Computed values

cubic strontium titanate [#221], +1.5% [111] uniaxial strain, lateral dimensions fixed
functional: rigid-ion Morse (force field)
remark: without LO-TO splitting
top zone-centre optical mode: 686 cm-1
experiment: unstrained SrTiO3 (cubic perovskite, Pm-3m): highest zone-centre phonon 546 cm⁻¹ (earlier experimental reports)

In₄Al₂B₂Sb₃As₅ [#5]
functional: PET-OMAD-S+D3(BJ) (machine-learned potential)
remark: without LO-TO splitting
top zone-centre optical mode: 567 cm-1

CoNi₂Cu₂ [#166]
functional: EAM (force field)
remark: without LO-TO splitting
top zone-centre optical mode: 298 cm-1

Al₃P₂As [#156], +0.75% uniaxial strain parallel to [0001]
functional: GFN1-xTB (tight binding)
remark: without LO-TO splitting
top zone-centre optical mode: 408 cm-1

HfGeO₄ (hafnium germanate) [#115]
functional: SevenNet-l3i5 (machine-learned potential)
remark: without LO-TO splitting
top zone-centre optical mode: 727 cm-1

MoSiC₂ [#115]
functional: RPBE
remark: without LO-TO splitting
top zone-centre optical mode: 700 cm-1

Sn₂CO₂, two-dimensional (2D) nanosheet
functional: WC
remark: without LO-TO splitting
top zone-centre optical mode: 684 cm-1

SiGe [I-4m2]
functional: WC
remark: without LO-TO splitting
top zone-centre optical mode: 470 cm-1
experiment: Si0.5Ge0.5 (diamond-type random alloy, Fd-3m): highest zone-centre phonon 490 cm⁻¹ (film, 300 K, Raman scattering)

HfSi (hafnium monosilicide) [#65], at the lattice parameters of TiSi
functional: DFT (LDA)
remark: without LO-TO splitting
top zone-centre optical mode: 419 cm-1

MnPtAl₄ [#139]
functional: SevenNet-0 (machine-learned potential)
remark: without LO-TO splitting
top zone-centre optical mode: 324 cm-1

HfSnS₄ [#74]
functional: MACE-MPA-0 (machine-learned potential)
remark: without LO-TO splitting
top zone-centre optical mode: 325 cm-1

AlB2-type titanium diboride [#191], under biaxial strain of -1% in the (112̄0) plane
functional: SevenNet-0 (machine-learned potential)
remark: without LO-TO splitting
top zone-centre optical mode: 835 cm-1

Rb₂SnCl₆ (rubidium hexachlorostannate) [#225], P = 1 GPa
functional: CHGNet 0.3.0 (machine-learned potential)
remark: without LO-TO splitting
top zone-centre optical mode: 303 cm-1
experiment: Rb2SnCl6 (Fm-3m) at ambient pressure: highest zone-centre phonon 318.2 cm⁻¹ (single crystal, 295 K, Raman)

MgCdS₂ [#156], P = 2 GPa
functional: DFT (LDA)
remark: without LO-TO splitting
top zone-centre optical mode: 358 cm-1

InAlPAs [#160]
functional: PET-MAD-S 1.6+D3(BJ) (machine-learned potential)
remark: without LO-TO splitting
top zone-centre optical mode: 377 cm-1

rock salt rubidium fluoride, -3% biaxial (110) strain at constant perpendicular cell length
functional: DFT-PBE
remark: without LO-TO splitting
top zone-centre optical mode: 170 cm-1
experiment: unstrained RbF (Fm-3m): highest zone-centre phonon 156 cm⁻¹ (far-infrared reflection)